crystal	space group	system	functional	result	experiment
ScInN2	Pmmn	at 4 GPa	PET-OMAD-S (machine-learned potential)	mean lattice thermal conductivity at 300 K 12.42 W/(m K); mean lattice thermal conductivity at 300 K with a single isotope of each element 12.43 W/(m K)	-
Sn3GeO8	Immm	-	PET-OMat-S (machine-learned potential)	mean lattice thermal conductivity at 300 K 19.86 W/(m K); mean lattice thermal conductivity at 300 K with a single isotope of each element 20.55 W/(m K)	-
MgZnO2	P-3m1	at 10 GPa	r2SCAN	mean lattice thermal conductivity at 300 K 11.59 W/(m K); lattice thermal conductivity across the c axis at 300 K 13.34 W/(m K); lattice thermal conductivity along the c axis at 300 K 8.079 W/(m K); mean lattice thermal conductivity at 300 K with a single isotope of each element 11.96 W/(m K)	-
zinc tin diphosphide (ZnSnP2)	P-4m2	at 4 GPa	r2SCAN	mean lattice thermal conductivity at 300 K 59.07 W/(m K); lattice thermal conductivity across the c axis at 300 K 61.27 W/(m K); lattice thermal conductivity along the c axis at 300 K 54.68 W/(m K); mean lattice thermal conductivity at 300 K with a single isotope of each element 72.48 W/(m K)	ZnSnP2 (I-42d) at ambient pressure: thermal conductivity = 4.2 W/(m K) (polycrystal, 300 K, flash thermal diffusivity)
Ga4AsP3	P-43m	-	PET-OMAD-S (machine-learned potential)	mean lattice thermal conductivity at 300 K 35.61 W/(m K); mean lattice thermal conductivity at 300 K with a single isotope of each element 36.70 W/(m K)	-
Ba2SrMg6N6	P-31m	-	r2SCAN	mean lattice thermal conductivity at 300 K 4.514 W/(m K); lattice thermal conductivity across the c axis at 300 K 5.231 W/(m K); lattice thermal conductivity along the c axis at 300 K 3.079 W/(m K); mean lattice thermal conductivity at 300 K with a single isotope of each element 4.563 W/(m K)	-
SiGeC2	P-4m2	-	r2SCAN	mean lattice thermal conductivity at 300 K 237.7 W/(m K); lattice thermal conductivity across the c axis at 300 K 256.0 W/(m K); lattice thermal conductivity along the c axis at 300 K 201.2 W/(m K)	-
wurtzite zinc monosulfide	-	+2.25% uniaxial strain along [1-100]	r2SCAN	mean lattice thermal conductivity at 300 K 31.38 W/(m K); lattice thermal conductivity across the c axis at 300 K 31.23 W/(m K); lattice thermal conductivity along the c axis at 300 K 31.66 W/(m K); mean lattice thermal conductivity at 300 K with a single isotope of each element 34.07 W/(m K)	unstrained ZnS (phase not stated): thermal conductivity = 0.26 W/(cm K) (300 K), thermal conductivity = 0.27 W/(cm K) (300 K, pulse method); unstrained ZnS (wurtzite, P63mc): thermal conductivity = 27 W/(m K) (in the basal plane)